Computed values

LDA predicts that an ultrathin sheet of ordered In0.5Ga0.5Se (P63mc) (3 layers) (remark: doubtful) has an E_vac − E_VBM of 5.27 eV.
r2SCAN+D3(BJ) gives an ultrathin sheet of ordered W0.5Mo0.5S1.5Se0.5 (Cm) (2 layers) a mean nearest-neighbour (NN) spacing of 2.422 Å, a thickness d from the bottommost to the topmost atom of 9.586 Å and an average interlayer distance d of 6.317 Å.
PBEsol gives ordered Rb0.5K0.5CuO2 (Amm2) (remark: doubtful) an ε∞ (isotropic average) of 3.950 and a static refractive index n(0) averaged over directions of 1.988.
r2SCAN predicts that an O_i× center in half-Heusler TiPtSn (24-atom cell, from the pure elements) has a defect formation enthalpy ΔHf of -0.48 eV.
r2SCAN predicts that a V_Si× center (site 1 of 4) in ordered Hf0.25Zr0.5Ti0.25Si (Pm) (32-atom cell) has an electronic density of states near the Fermi level (within about 0.4 eV) of 0.442 states/eV per atom.
r2SCAN gives a (110)-oriented slab of Mn2PdNi (about 8 Å thick (on the ordered crystal's own axes)) a total magnetic moment per atom of 2.28 μB per atom.
r2SCAN predicts that indium arsenide (InAs) has an average volume per atom of 28.5 Å3/atom. In experiments on it, the volume is 27.79 Å³/atom (diffraction).
rev-vdW-DF2 gives α-tin selenide an average volume per atom of 27.4 Å3/atom. As measured, SnSe (Fm-3m) has a volume of 27.27 Å³/atom (diffraction).